Formula; Symmetry; System; Theory; Remark; Result; experiment
Bi3Te2Se; P-3m1, trigonal; -; PET-OMat-S+D3(BJ) (machine-learned potential); -; heat of formation -0.2 eV/atom; -
Sc2InAl2N5; R-3m, rhombohedral; -1% uniaxial strain parallel to [0001]; MACE-MPA-0 (machine-learned potential); without LO-TO splitting; highest-frequency Γ mode without LO–TO splitting 662 cm-1; -
HfTiN2; P4/mmm; -0.8% uniaxial strain along [110]; GGA-PBEsol; -; "electronic DOS in a window of about ±0.2 eV centered on the Fermi energy 0.390 states/eV per atom; average Fermi velocity 7.691 10⁵ m/s; elastic strain energy 1.379 meV per atom; uniaxial normal stress (compression negative) -5.144 GPa"; -
vacancy-ordered double perovskite cesium hexachlorotellurate(IV); Fm-3m, cubic; under biaxial strain of -1% in the (001) plane; r²SCAN; -; average volume per atom 32 Å^3/atom; unstrained Cs2TeCl6 (Fm-3m): volume = 31.69 Å³/atom (diffraction)